Computed values

[PW91] gamma-TiAl: volume = 16 Å³ per atom
[DFT-PBEsol] cubic BAs, +3% (001) biaxial strain, out-of-plane dimension fixed: hole mass (harmonic mean over directions) = 0.216 m_e, energy relative to the unstrained cell = 24.10 meV/atom, mean in-plane stress, positive in tension = 9.257 GPa
[Tersoff (force field)] SiGe in P-3m1, #164, (0001)-plane biaxial strain: +3%: energy relative to the unstrained cell = 22.70 meV/atom, mean in-plane stress, positive in tension = 5.444 GPa
[DFT (LDA)] 3C-SiC in F-43m, #216, +4.5% [111] uniaxial strain: energy relative to the unstrained cell = 32.26 meV/atom, uniaxial stress, positive in tension = 22.67 GPa
[DFT-PBEsol] rutile MgF2 in P4_2/mnm, #136 (remark: without LO-TO splitting): top optical phonon = 507 cm⁻¹ [experiment: highest zone-centre phonon = 515 cm⁻¹ (polarized Raman scattering at room temperature)]
[DFT-r2SCAN] A15 V3Pt in Pm-3n, #223: volume = 14 Å³ per atom [experiment: volume = 13.95 Å³/atom (diffraction)]
[DFT-PBEsol] Hf2ZrC3 in P-3m1, #164: resistivity times mean free path, ρλ (along c) = 27.99 10⁻¹⁶ Ω m²
[DFT-PBEsol] body-centered tetragonal Sn in I4/mmm, #139: volume = 26 Å³ per atom [experiment: volume = 29.51 Å³/atom (diffraction)]
[LDA (VWN)] rorisite (CaFCl), 4 GPa: calculated band gap = 5.3 eV
[PET-MAD-S 1.6+D3(BJ) (machine-learned potential)] TiSiC2 in R3m, #160, (0001)-plane biaxial strain: +2%: volume = 12 Å³ per atom
[PET-OMAD-S (machine-learned potential)] breithauptite (NiSb) in P6_3/mmc, #194 (remark: without LO-TO splitting): top optical phonon = 257 cm⁻¹
[HSE06@PBE] CsAu in Pm-3m, #221, (110)-plane biaxial strain: -2.4%: calculated band gap = 0.9 eV [experiment: unstrained CsAu (CsCl type, Pm-3m): optical gap = 2.6 eV (298 K)]
[DFT-PBE] NaNCO in R3m, #160, (0001)-plane biaxial strain: +2%: mean electron mass = 0.65 electron masses
[LAK] MgO in Fm-3m: volume = 9 Å³ per atom [experiment: volume = 9.31 Å³/atom (296 K, diffraction)]
[DFT-HSE06] ZnSiN2 in P3m1, #156, (10-10)-plane biaxial strain: -1%: calculated band gap = 2.1 eV
[DFT-PBEsol] ZrTaC2 in P4/nmm, 2 + 2 superlattice: density = 10.46 g/cm³, mean distance to the nearest neighbour = 2.215 Å, lattice constant a = 3.216 Å, lattice constant c = 9.094 Å, mean distance from Zr to its 6 nearest neighbours = 2.298 Å, mean distance from Ta to its 6 nearest neighbours = 2.251 Å
[DFT-r2SCAN] CdAs2O6 in P-31m (remark: doubtful: it includes the strain energy of another functional's geometry): energy of formation = -1.4 eV per atom
[DFT-r2SCAN] TiRhCoAl in P4mm, #99: energy of formation = -0.7 eV per atom
[BLYP+D3(BJ)] Sr2PI in R-3m, on the lattice of Ca2PI: calculated smallest direct gap = 1.213 eV
[DFT-PBEsol] Be3HgS4 in P-43m: birefringence (extraordinary less ordinary index) = 0.000
[HSEsol] 2H-SnS2 in P-3m1, -2% biaxial strain in the (0001) plane: calculated smallest direct gap = 2.675 eV [experiment: unstrained SnS2 (CdI2 type (C6), P-3m1): smallest direct gap = 2.88 eV (direct transition, optical absorption)]
[DFT-PBE] ZnTe, +3% (001) biaxial strain, out-of-plane dimension fixed: energy relative to the unstrained cell = 14.25 meV/atom, mean in-plane stress, positive in tension = 2.516 GPa
[DFT-PBEsol] GaAlP2 in P-4m2, #115, (110)-plane biaxial strain: +3.6%: mean electron mass = 0.33 electron masses
[PBEsol on HSE06 bands + spin-orbit coupling] B1 CaS, (001)-plane biaxial strain: +2.4%: electron mobility at 300 K (mean over directions) = 64.66 cm²/(V s), electron mobility at 300 K (in the strained plane, on average) = 68.96 cm²/(V s), electron mobility at 300 K (normal to the strained plane) = 56.06 cm²/(V s)